cubic Fe in No. 225 by GGA-PBEsol (remark: doubtful) => volume 10.0 Å³ per atom [observed: volume = 11.58 Å³/atom (diffraction)]
rhombohedral MnSe in No. 166, -1% (112̄0) biaxial strain by SevenNet-0 (machine-learned potential) => volume 19.8 Å³ per atom [observed: unstrained MnSe (P63mc): volume = 24.70 Å³/atom (diffraction)]
trigonal CdHgZnSe₃ in No. 156 by GGA-PBEsol => volume 26.5 Å³ per atom
tetragonal Mg₄SeTe₃ in No. 115, +0.75% (100) biaxial strain by MACE-MPA-0 (machine-learned potential) => volume 32.6 Å³ per atom
tetragonal Ge₂HfSiO₆ in No. 107, 6 GPa by GGA-PBEsol => volume 10.9 Å³ per atom
C11b TaNi₂ by GGA-PBE => volume 13.3 Å³ per atom [observed: volume = 13.11 Å³/atom (diffraction)]
ZB GaAs, -2% (001) biaxial strain by rev-vdW-DF2 => volume 22.8 Å³ per atom [observed: unstrained GaAs (F-43m): volume = 22.59 Å³/atom (diffraction)]
trigonal Ti₂HfCN₂ in No. 156, -4.5% (112̄0) biaxial strain by GGA-PBE => volume 9.9 Å³ per atom
rhombohedral In₃Ga₂P₅ in No. 160, -1.5% (0001) biaxial strain by SevenNet-0 (machine-learned potential) => volume 23.7 Å³ per atom
orthorhombic Cs₃Ti₂CrF₁₂ in No. 38 by PET-OMat-S (machine-learned potential) => volume 19.2 Å³ per atom
monoclinic CrMnV₂O₈ in No. 12 by GGA-PBE => volume 12.1 Å³ per atom
ZrTi5N6 in C2/m, +2.4% uniaxial strain along [100] by GFN1-xTB (tight binding) => volume 9.4 Å³ per atom
rutile TiO2 in P42/mnm, +0.5% biaxial strain in the (001) plane by Buckingham (force field) => volume 10.2 Å³ per atom [observed: unstrained TiO2 (P42/mnm): volume = 10.40 Å³/atom (diffraction)]
trigonal LaAlO₃ in No. 156 by GGA-PBEsol => volume 13.0 Å³ per atom [observed: LaAlO3 (Pm-3m): volume = 11.11 Å³/atom (diffraction)]
trigonal AlBN₂ in No. 156 by PET-OMat-S+D3(BJ) (machine-learned potential) => volume 8.2 Å³ per atom
Hg7S5Se2 in I-4m2 by SevenNet-l3i5+D3(BJ) (machine-learned potential) => volume 27.0 Å³ per atom
TlGaTeSe in Ima2 by GGA-PBEsol => volume 27.5 Å³ per atom
trigonal Sn₇Si in No. 156, -0.75% (101̄0) biaxial strain by r²SCAN+D3(BJ)-ATM => volume 32.5 Å³ per atom
fcc Rh by GGA-PBE => volume 14.0 Å³ per atom [observed: volume = 13.75 Å³/atom (diffraction)]
tetragonal Fe₂PtPd in No. 123, -1% (100) biaxial strain by GGA-PBE => volume 13.9 Å³ per atom
WC-type VN in P-6m2 by GGA-PBEsol => volume 8.4 Å³ per atom [observed: VN (Fm-3m): volume = 8.79 Å³/atom (diffraction)]
cubic perovskite KBiO3 in Pm-3m, at 2 GPa by GGA-PBEsol => volume 14.7 Å³ per atom
monoclinic HfZr₂MoC₂N₂ in No. 8 by MACE-MPA-0 (machine-learned potential) => volume 12.2 Å³ per atom
tetragonal PbLaScO₄ in No. 107, uniaxial strain ∥ [001]: +3% by SevenNet-0 (machine-learned potential) => volume 15.3 Å³ per atom